According to PET-OMAD-S (machine-learned potential), MgHfSb₂ in R3̄m has a shear modulus (Hill average) of 20.64 GPa, a Young's modulus (Hill average) of 55.86 GPa, an elastic constant C11 of 93.45 GPa, an elastic constant C12 of 37.44 GPa, an elastic constant C13 of 56.72 GPa and an elastic constant C33 of 81.36 GPa. At the PET-OMAD-S (machine-learned potential) level, gallium antimonide (GaSb) shows a shear modulus (Hill average) of 26.31 GPa, a Young's modulus (Hill average) of 66.75 GPa, an elastic constant C11 of 71.02 GPa, an elastic constant C12 of 36.55 GPa, an elastic constant C44 of 34.94 GPa and a Poisson's ratio (Hill average) of 0.268. When it is measured, the shear modulus is 34.2 GPa (isotropic average of measured elastic constants), the Young's modulus is 85 GPa (polycrystal, 298 K), the C11 is 88.87 GPa (single crystal, 293 K, ultrasonic), the C12 is 40.23 GPa (single crystal, 300 K), the C44 is 43.2 GPa (ZnS type, single crystal, adiabatic) and the Poisson's ratio is 0.248 (isotropic average of measured elastic constants).